DFT results

[r²SCAN] Gd2O2Te [I4/mmm]: volume = 20 Å³/atom; vs lab value: volume = 19.67 Å³/atom (diffraction)
[CHGNet 0.3.0 (machine-learned potential)] ZrK4CO6 [Imm2]: volume = 19 Å³/atom
[PET-OMat-S (machine-learned potential)] Cd2SbBr [P3m1]: volume = 37 Å³/atom
[EAM (force field)] ZrCu [Cm] (remark: doubtful: it relaxed to a cell whose proportions differ from the given one's by over 8%): volume = 18 Å³/atom
[SevenNet-l3i5 (machine-learned potential)] ordered Si0.5Ge0.25Sn0.25 [Pmm2], -0.8% biaxial strain in the (001) plane: volume = 24 Å³/atom
[PBE+D3(BJ)-ATM] WK2Cl6 [Fm-3m], at 1 GPa: volume = 25 Å³/atom
[BLYP] ZrPbO3 [Pm-3m], at 5 GPa: volume = 15 Å³/atom; vs lab value: ZrPbO3 (Pbam) at ambient pressure: volume = 14.27 Å³/atom (100 K, diffraction)
[GGA-PBE] Ti2HfN3 [I4/mmm], +2.4% biaxial strain in the (100) plane: volume = 11 Å³/atom
[EAM (force field)] Ni8PtFe3 [Pmmm], +1.5% biaxial strain in the (100) plane: volume = 11 Å³/atom
[GGA-PBEsol] CdBe5Sb4 [P-42m]: volume = 21 Å³/atom
[GGA-PBE] pre-perovskite TiPbO3, -1.5% biaxial strain in the (110) plane: volume = 15 Å³/atom; vs lab value: unstrained TiPbO3 (I4/m): volume = 14.65 Å³/atom (293 K, diffraction)
[DFT-LDA] δ′-NbN, +3% biaxial strain in the (0001) plane: volume = 11 Å³/atom; vs lab value: unstrained NbN (P63/mmc): volume = 10.55 Å³/atom (diffraction)
[GGA-PBE] CrGeAs [Pbca]: volume = 18 Å³/atom
[PET-MAD-S 1.6 (machine-learned potential)] MgO [R-3m]: volume = 9 Å³/atom; vs lab value: MgO (Fm-3m): volume = 9.28 Å³/atom (77 K, diffraction)
[GGA-PBEsol] Os2ThB2 [Fddd]: volume = 15 Å³/atom
[SevenNet-0 (machine-learned potential)] rocksalt VH [Fm-3m]: volume = 8 Å³/atom
[PBE+D3(BJ)] beta-Sb2Te3 [C2/m]: volume = 31 Å³/atom; vs lab value: Sb2Te3 (R-3m): volume = 31.97 Å³/atom (302 K, diffraction)
[GGA-PBEsol] Li2NbBiO6 [R3], -1.5% biaxial strain in the (0001) plane: volume = 12 Å³/atom
[EAM (force field)] L12 Ni3Pt [Pm-3m]: volume = 11 Å³/atom
[GGA-PBE] A15 Ta3Si: volume = 17 Å³/atom
[PET-OMat-S (machine-learned potential)] 8H-SiC [P6_3mc], -1.5% biaxial strain in the (10-10) plane: volume = 10 Å³/atom; vs lab value: unstrained SiC (8-layer polytype, P63mc): volume = 10.34 Å³/atom (diffraction)
[PET-OMAD-S (machine-learned potential)] ordered Zr0.5Ti0.5Si2 [F222], +0.8% biaxial strain in the (001) plane: volume = 15 Å³/atom
[GGA-PBEsol] RuPbO3 [Pm-3m]: volume = 12 Å³/atom
[GFN1-xTB (tight binding)] ordered MoS1.5Se0.5 [P3m1], +3% uniaxial strain along [1-100] (remark: doubtful: it relaxed to a cell whose proportions differ from the given one's by over 8%): volume = 19 Å³/atom
[DFT-LDA] fcc In: volume = 25 Å³/atom; vs lab value: In (I4/mmm): volume = 25.49 Å³/atom (diffraction)
[revPBE] PtWO4 [P2/c]: volume = 12 Å³/atom
[GGA-PBE] SnC [R-3m]: volume = 17 Å³/atom
[AM05] Ru [Fm-3m]: volume = 13 Å³/atom; vs lab value: Ru (P63/mmc): volume = 13.57 Å³/atom (diffraction)
[GGA-PBE] Hf4Co4Si7 [I4/mmm], +2% biaxial strain in the (001) plane: volume = 14 Å³/atom
[GFN1-xTB (tight binding)] ordered Ge0.25Si0.75 [P3m1], -2% biaxial strain in the (10-10) plane: volume = 22 Å³/atom
[GGA-PBEsol] Ta2LiCsO6 [Pmm2]: volume = 18 Å³/atom
[PET-OMat-S (machine-learned potential)] Sn2Co3Ni3 [Pmm2]: volume = 13 Å³/atom